Calculated properties

Calculations on trippkeite copper(II) metaarsenite with r2SCAN+D3 yield a volume per atom of 14.5 Å³/atom. Measurements on it find a volume of 14.69 Å³/atom (diffraction).

With LDA, we obtain for monoclinic cesium carbonate [P2_1/c] a volume per atom of 19.1 Å³/atom. Experimentally, it has a volume of 21.21 Å³/atom (diffraction).

With r2SCAN+D4, we obtain for V2C [Pbcn] a volume per atom of 10.7 Å³/atom. When it is measured, the volume is 10.99 Å³/atom (diffraction).

Calculations on tetragonal zinc antimonate [P4_2/mnm] with r2SCANh yield a volume per atom of 11.2 Å³/atom. Measurements on it find a volume of 11.19 Å³/atom (diffraction).